DFT results

crystal & space group & method & remark & result & observed \\
\hline
HfMnP & Pnma & r2SCAN & - & net magnetic moment 0.69 μB/atom & saturation moment per atom 0.6667 μB (orthorhombic TiNiSi-type, 2 K, magnetometry) \\
K$_{2}$BiAs & P2$_{1}$2$_{1}$2$_{1}$ & r²SCAN+rVV10 & - & net magnetic moment 0.00 μB/atom & - \\
Al$_{2}$BiSbO$_{6}$ & Pcc2 & r²SCAN+rVV10 & - & net magnetic moment 0.00 μB/atom & - \\
MgV$_{2}$Rh$_{4}$Pd$_{5}$ & P4/mmm & r2SCAN & - & volume 14.2 Å³/atom & - \\
Li2CdSnS4 & Pmn21 & r2SCAN & - & volume 22.8 Å³/atom & volume 22.48 Å³/atom (296 K, diffraction) \\
UZr$_{2}$O$_{6}$ & P4$_{2}$/nmc & r2SCAN & the magnetic order is undecided & largest atomic moment 1.63 μB; magnetisation 0.00 T; size of the spin polarisation at Fermi level 0.0 %; lead of parallel spins over the best other order 0.0 meV per magnetic atom & - \\
Ba2CaWO6 & I4/m & G0W0 with the Bethe-Salpeter equation (from r²SCAN) & - & calculated optical gap by G0W0 and the Bethe-Salpeter equation 3.79 eV; energy of the lowest direct exciton by G0W0 and the Bethe-Salpeter equation 3.80 eV; calculated binding energy of the exciton that the optical gap counts 0.96 eV & band gap 3.6 eV (powder, diffuse reflectance) \\
ZrCl3 & P21/m & r²SCAN+D4 & - & formation energy -2.07 eV/atom & ZrCl3 (phase not stated): formation enthalpy -179 kcal/mol (single crystal, 298.15 K) \\
In$_{2}$Te$_{3}$ & R3m & r²SCAN+rVV10 & - & volume 34.1 Å³/atom & In2Te3 (F-43m): volume 35.18 Å³/atom (diffraction) \\
LiVO$_{2}$ & P$\bar{1}$ & r²SCAN+U & - & net magnetic moment 0.00 μB/atom & - \\
SrRuO3 & I4/mmm & r2SCAN & - & formation energy -2.04 eV/atom & - \\
CaNiF5 & Immm & r²SCAN+U & - & density 3.33 g/cm³; energy above competing phases 28 meV/atom & - \\
MnPt & Imma & r2SCAN & - & largest atomic moment 4.03 μB; magnetisation 0.00 T; size of the spin polarisation at Fermi level 0.0 %; lead of parallel spins over the best other order -195 meV per magnetic atom & MnPt (P4/mmm): ordered moment 4.3 μB (powder, for Mn, 295 K, neutron diffraction) \\
GePt$_2$Tb & No. 62 & PBE & - & bulk modulus 135 GPa & - \\
EuOs$_{4}$B$_{4}$ & P4$_{2}$/nmc & PBE & - & volume 12.2 Å³/atom & - \\
Lu2AuO2I3 & P-1 & r2SCAN & - & net magnetic moment 0.00 μB/atom & - \\
Rb2Sr(O2)2 & Ibam & r2SCAN & - & formation energy -1.56 eV/atom & - \\
AsTeCl & P6$_{3}$mc & HSE06+D3 & - & calculated band gap 1.54 eV & - \\
CeMgSi$_{2}$Te$_{6}$ & R3 & r2SCAN & - & net magnetic moment 0.00 μB/atom & - \\
FeCu$_{3}$Sb$_{2}$ & I$\bar{4}$2d & r2SCAN & - & formation energy 0.20 eV/atom & - \\
Cs$_{2}$TlCrSe$_{3}$ & C2/m & PBE & - & formation energy -0.76 eV/atom & - \\
Re$_{2}$O(PO$_{4}$)$_{2}$F & C2 & r2SCAN & - & shear modulus 54 GPa; Young's modulus 133 GPa & - \\
LiLaBi2 & P4/nmm & r²SCAN+rVV10 & - & density 8.29 g/cm³; energy above competing phases -26 meV/atom; cohesive energy 3.64 eV/atom; states at Fermi level 0.32 per eV per atom & - \\
BaMn$_{5}$O$_{6}$ & P31m & r²SCAN+U & - & net magnetic moment 0.00 μB/atom & - \\
Rb$_{3}$Co$_{2}$O$_{5}$ & Pm & r²SCAN+U & - & volume 19.3 Å³/atom & - \\
LiBeH$_{3}$ & P$\bar{1}$ & G0W0 from r²SCAN & - & calculated excess of the least direct gap over the band gap by G0W0, before the exciton 0.06 eV & - \\
CsK$_{3}$F$_{4}$ & I$\bar{4}$3m & the Bethe-Salpeter equation (on r²SCAN's bands) & - & binding energy of the lowest singlet exciton by the Bethe-Salpeter equation 1.559 eV; height of the first bright exciton above the lowest singlet 7 meV; separation of the lowest singlet from the first that isn't dark 7 meV & - \\
NaLuTe$_{2}$ & P6$_{3}$/mmc & HSE06 & - & calculated least direct gap 2.67 eV & - \\
BiAu$_{3}$Br$_{6}$ & R$\bar{3}$ & HSE06 with spin-orbit coupling & - & band gap with spin-orbit coupling in HSE06 2.14 eV; spin splitting at the valence edge in HSE06 0.000 meV; Rashba coefficient of the valence edge in HSE06 0.00 eV Å; spin splitting at the conduction edge in HSE06 0.000 meV; Rashba coefficient of the conduction edge in HSE06 0.00 eV Å; valley splitting of the valence edge in HSE06 0.000 meV & - \\
K4ZnBi2 & C2221 & r²SCAN+rVV10 & - & formation energy -0.47 eV/atom & - \\
Zr4CoNi & I422 & r2SCAN & - & formation energy -0.23 eV/atom & - \\
Y$_{2}$Ir$_{3}$Si$_{5}$ & Ibam & r2SCAN & - & density 9.00 g/cm³; energy above competing phases -43 meV/atom; cohesive energy 6.34 eV/atom; states at Fermi level 0.33 per eV per atom & - \\